When Sc₃InO₆ in Pc, #7 is calculated with SevenNet-0+D3(BJ) (machine-learned potential), the lowest zone-centre optic mode frequency (negative when imaginary) is 102.5 1/cm.
When Th3Al2 in P4/mbm (-1.5% biaxial strain in the (001) plane) is calculated with r²SCAN, the lowest zone-centre optic mode frequency (negative when imaginary) is 39.13 1/cm.
We ran GGA-PBE on InGaAlN₃ in P3m1, #156 and found that its lowest zone-centre optic mode frequency (negative when imaginary) is 88.05 1/cm.
We ran SevenNet-0 (machine-learned potential) on PtNiCo₃ in P3m1, #156 and found that its lowest zone-centre optic mode frequency (negative when imaginary) is 82.53 1/cm.
We ran GGA-PBEsol on 2H delafossite CuAlO₂ and found that its lowest zone-centre optic mode frequency (negative when imaginary) is 72.47 1/cm, its mean clamped-ion dielectric constant is 5.653, its n_avg (long-wavelength limit, mean over directions) is 2.378 and its optical anisotropy Δn (ne − no) is -0.348. In the lab, CuAlO2 (R-3m) shows an electronic permittivity of 3.6 (single crystal, along c, refractive index from interference fringes).
We ran PET-OMat-S (machine-learned potential) on TlGa₂As₃ in I4̄m2, #119 and found that its lowest zone-centre optic mode frequency (negative when imaginary) is 36.98 1/cm.
When a sheet of CdBrI (+1.6% biaxial strain in its plane) is calculated with WC, the lowest zone-centre optic mode frequency (negative when imaginary) is 66.21 1/cm.
When Pb₄HgS₄Se in Cm, #8 is calculated with PET-OMat-S (machine-learned potential), the lowest zone-centre optic mode frequency (negative when imaginary) is 28.45 1/cm.
We ran PET-MAD-S 1.6 (machine-learned potential) on a 2D sheet of BiSbSe₃ (in-plane εxx = εyy = +2%) and found that its lowest zone-centre optic mode frequency (negative when imaginary) is 39.20 1/cm.
When Zr₅SiN₈ in R3̄m, #166 is calculated with MACE-MPA-0+D3(BJ) (machine-learned potential), the lowest zone-centre optic mode frequency (negative when imaginary) is 50.49 1/cm.
When MnFe2CoB2 in Cm is calculated with SevenNet-0 (machine-learned potential), the lowest zone-centre optic mode frequency (negative when imaginary) is 130.9 1/cm.
When SrTiO₃ in Pm3̄m, #221 (external pressure of 20 GPa) is calculated with MACE-MPA-0 (machine-learned potential), the lowest zone-centre optic mode frequency (negative when imaginary) is 152.7 1/cm.
We ran MACE-MPA-0 (machine-learned potential) on TiMoC₂ in P4/mmm, #123 and found that its lowest zone-centre optic mode frequency (negative when imaginary) is 178.8 1/cm.
We ran PET-OMat-S (machine-learned potential) on HfZrSi3 in Cc and found that its lowest zone-centre optic mode frequency (negative when imaginary) is 87.56 1/cm.
When Cs₂SnCdCl₆ in P4/mmm, #123 is calculated with GGA-PBEsol, the lowest zone-centre optic mode frequency (negative when imaginary) is 30.72 1/cm.
When ordered W₀.₅Mo₀.₅SeTe in P3m1, #156 (+0.75% biaxial strain parallel to (0001)) is calculated with rVV10, the lowest zone-centre optic mode frequency (negative when imaginary) is 14.15 1/cm.